Simulation summary

| compound | space group | system | functional | result | experiment |
|---|---|---|---|---|---|
| SrMgO2 | Pnma | - | rigid-ion Morse (force field) | Hill shear modulus 36.91 GPa; modulus of elasticity (Hill average) 94.61 GPa; highest Γ-point phonon frequency of the simulation cell 695.4 cm-1; Poisson's ratio (Hill) 0.282; polycrystalline longitudinal elastic wave velocity v$_l$ 5.346 km/s; polycrystalline transverse sound velocity 2.947 km/s | - |
| CoNiPd$_2$ | Pmm2 | - | EAM (force field) | Hill shear modulus 50.23 GPa; modulus of elasticity (Hill average) 137.5 GPa; Poisson's ratio (Hill) 0.368; polycrystalline longitudinal elastic wave velocity v$_l$ 4.807 km/s; polycrystalline transverse sound velocity 2.194 km/s; Debye temperature from elastic wave velocities 312.0 K | - |
| CdNaP | P6$_3$mc | - | PET-OMAD-S (machine-learned potential) | Hill shear modulus 18.67 GPa; modulus of elasticity (Hill average) 46.81 GPa; elastic modulus C$_{11}$ 95.18 GPa; elastic modulus C$_{12}$ 33.30 GPa; elastic modulus C$_{13}$ 2.61 GPa; elastic modulus C$_{33}$ 47.07 GPa | - |
| Co$_4$GePt | P-6m2 | - | MACE-MPA-0 (machine-learned potential) | Hill shear modulus 50.04 GPa; modulus of elasticity (Hill average) 139.0 GPa; elastic modulus C$_{11}$ 317.3 GPa; elastic modulus C$_{12}$ 210.6 GPa; elastic modulus C$_{13}$ 115.7 GPa; elastic modulus C$_{33}$ 367.4 GPa | - |
| MgGa2O4 | R3m | - | GFN1-xTB (tight binding) | Hill shear modulus 45.45 GPa; modulus of elasticity (Hill average) 120.0 GPa; structural energy difference relative to the Imma form 63.70 meV/atom; Poisson's ratio (Hill) 0.320; polycrystalline longitudinal elastic wave velocity v$_l$ 5.862 km/s; polycrystalline transverse sound velocity 3.017 km/s | - |
| Ir$_3$Mn$_4$RhSi$_4$ | Pm | - | PET-OMat-S (machine-learned potential) | Hill shear modulus 69.05 GPa; modulus of elasticity (Hill average) 180.0 GPa | - |
| cubic CrF6KRb2 | - | in the unit cell of Rb2AgCrF6 | GGA-PBE | Hill shear modulus 21.13 GPa; modulus of elasticity (Hill average) 55.83 GPa; elastic modulus C$_{11}$ 111.7 GPa; elastic modulus C$_{12}$ 22.16 GPa; elastic modulus C$_{44}$ 12.11 GPa; maximum site-projected spin moment 2.798 Bohr magnetons | - |
| BiILaNa | P4/mmm | - | PET-OMat-S (machine-learned potential) | Hill shear modulus 16.01 GPa; modulus of elasticity (Hill average) 40.89 GPa; elastic modulus C$_{11}$ 55.71 GPa; elastic modulus C$_{12}$ 31.47 GPa; elastic modulus C$_{13}$ 10.66 GPa; elastic modulus C$_{33}$ 60.07 GPa | - |
| BN$_3$Sc$_2$ | I4/mmm | - | PET-MAD-S 1.6 (machine-learned potential) | Hill shear modulus 87.12 GPa; modulus of elasticity (Hill average) 212.0 GPa; elastic modulus C$_{11}$ 224.5 GPa; elastic modulus C$_{12}$ 18.53 GPa; elastic modulus C$_{13}$ 71.25 GPa; elastic modulus C$_{33}$ 436.8 GPa | - |
| tin selenide | Pnma | with the lattice vectors of SnS | rVV10 | Hill shear modulus 24.62 GPa; modulus of elasticity (Hill average) 63.61 GPa; Poisson's ratio (Hill) 0.292 | unstrained SnSe (α, Pnma): shear modulus = 16 GPa, Young's modulus = 39 GPa, Poisson's ratio = 0.22 |
| gallium phosphide | Pa-3 | - | PET-MAD-S 1.6 (machine-learned potential) | Hill shear modulus 60.16 GPa; modulus of elasticity (Hill average) 143.3 GPa; elastic modulus C$_{11}$ 154.9 GPa; elastic modulus C$_{12}$ 38.67 GPa; elastic modulus C$_{44}$ 61.57 GPa; Poisson's ratio (Hill) 0.191 | GaP (F-43m): shear modulus = 55.3 GPa (isotropic average of measured elastic constants), Young's modulus = 140 GPa, Poisson's ratio = 0.31 (single crystal) |
| HZO | I-4m2 | - | PET-OMat-S (machine-learned potential) | Hill shear modulus 51.04 GPa; modulus of elasticity (Hill average) 139.8 GPa; elastic modulus C$_{11}$ 337.8 GPa; elastic modulus C$_{12}$ 99.83 GPa; elastic modulus C$_{13}$ 132.3 GPa; elastic modulus C$_{33}$ 225.8 GPa | - |
| MgS2 | R-3m | - | r2SCAN+D4 | Hill shear modulus 19.83 GPa; modulus of elasticity (Hill average) 54.01 GPa; Poisson's ratio (Hill) 0.362; polycrystalline longitudinal elastic wave velocity v$_l$ 6.155 km/s; polycrystalline transverse sound velocity 2.866 km/s; Debye temperature from elastic wave velocities 352.4 K | - |
| LaNaOS | P4/nmm | - | MACE-MPA-0 (machine-learned potential) | Hill shear modulus 30.19 GPa; modulus of elasticity (Hill average) 77.62 GPa; elastic modulus C$_{11}$ 116.4 GPa; elastic modulus C$_{12}$ 31.63 GPa; elastic modulus C$_{13}$ 36.83 GPa; elastic modulus C$_{33}$ 100.1 GPa | - |
| GaN$_4$Y$_3$ | P-43m | - | GGA-PBEsol | Hill shear modulus 31.40 GPa; modulus of elasticity (Hill average) 86.95 GPa; elastic modulus C$_{11}$ 148.1 GPa; elastic modulus C$_{12}$ 114.2 GPa; elastic modulus C$_{44}$ 47.33 GPa | - |
| Cu2O | Pn-3m | - | MACE-MPA-0 (machine-learned potential) | Hill shear modulus 8.61 GPa; modulus of elasticity (Hill average) 25.22 GPa; elastic modulus C$_{11}$ 130.9 GPa; elastic modulus C$_{12}$ 107.2 GPa; elastic modulus C$_{44}$ 6.96 GPa; Poisson's ratio (Hill) 0.464 | shear modulus = 10.35 GPa (Cu2O type, Hill average from single-crystal elastic constants, ultrasonic pulse), Young's modulus = 30.12 GPa (cuprite, 293 K), C11 = 121 GPa (cuprite, simple cubic, quoted earlier experiment), C12 = 105 GPa, C44 = 10.9 GPa (4 K, ultrasonic pulse echo), Poisson's ratio = 0.453 (Cu2O type, 293 K, Hill average from single-crystal elastic constants, ultrasonic pulse) |